First-principles data

A (111) slab of cobalt disilicide (CoSi2) (around 9 Å in thickness) was studied in PBEsol, where its a equals 3.766 Å, its mean nearest-neighbour (NN) spacing equals 2.287 Å and its vertical distance between the top and bottom atoms equals 7.481 Å.

Within PBE, Mg_{Cu} in hexagonal CaCuP in P63/mmc (substitution level 1/8) is found to have an a of 4.065 Å, a unit-cell parameter c of 8.042 Å, an average distance from the dopant site to its 3 nearest neighbors of 2.434 Å and a change in average atomic volume of 2.631 %.

Within PBEsol, rhombohedral ZnGaAl in R-3m is found to have an a of 4.215 Å, a unit-cell parameter c of 20.64 Å, a crystallographic density Dx of 5.085 g/cm³, a mean nearest-neighbour (NN) spacing of 2.567 Å and a minimum interatomic distance of 2.566 Å.

Within r²SCAN, monoclinic Sn2Pb3SSe4 in Cm is found to have an a of 13.57 Å, a unit cell dimension b of 6.078 Å, a unit-cell parameter c of 9.602 Å and a conventional unit cell angle β of 134.0 °.

CdSnSbBi in R3m was studied in PBEsol, where its a equals 4.692 Å, its unit-cell parameter c equals 22.43 Å, its crystallographic density Dx equals 6.545 g/cm³, its mean nearest-neighbour (NN) spacing equals 2.817 Å and its minimum interatomic distance equals 2.741 Å.

Within LDA, Sb_{Se} (next to 1 Cd and 3 Zn) in trigonal CdZnSSe in P3m1 (substitution level 1/8) is found to have an a of 3.988 Å, a unit-cell parameter c of 13.40 Å, an average distance from the dopant site to its 4 nearest neighbors of 2.582 Å and a change in average atomic volume of 1.112 %.

Within r²SCAN, Au_{Mg} in cubic Mg3CuO4 in Pm-3m (substitution level 1/12) is found to have an a of 4.244 Å, an average distance from the dopant site to its 6 nearest neighbors of 2.255 Å and a change in average atomic volume of 3.684 %.

PbFCl-type lanthanum oxychloride was studied in r²SCAN, where its a equals 4.118 Å and its unit-cell parameter c equals 6.949 Å. Experimentally, it has a = 4.119, c = 6.883 Å.

V substituting for Mo (site 1 of 2) in W2Mo2Se5Te3 in P3m1 (1 in 6) was studied in PBE+D3(BJ), where its a equals 3.359 Å, its unit-cell parameter c equals 26.04 Å, its average distance from the dopant site to its 6 nearest neighbors equals 2.569 Å and its change in average atomic volume equals -0.368 %.

Within PBE, Fe substituting for Mg (site 2 of 2) in Mg2AlNbO6 in R3 (1 in 8) is found to have an a of 5.093 Å, a unit-cell parameter c of 13.99 Å, an average distance from the dopant site to its 6 nearest neighbors of 2.141 Å and a change in average atomic volume of 0.214 %.

Within r²SCAN, Bi_{V} in orthorhombic HfVO4 in Pmn21 (substitution level 1/4) is found to have an a of 3.192 Å, a unit cell dimension b of 9.551 Å, a unit-cell parameter c of 4.717 Å, an average distance from the dopant site to its 6 nearest neighbors of 2.292 Å and a change in average atomic volume of 7.416 %.

Cd substituting for Ga (site 3 of 5) in Ga5AlAs4Sb2 in P1 (1 in 10) was studied in r²SCAN, where its a equals 4.085 Å, its unit cell dimension b equals 7.227 Å, its unit-cell parameter c equals 11.03 Å, its average distance from the dopant site to its 4 nearest neighbors equals 2.640 Å and its change in average atomic volume equals 1.317 %.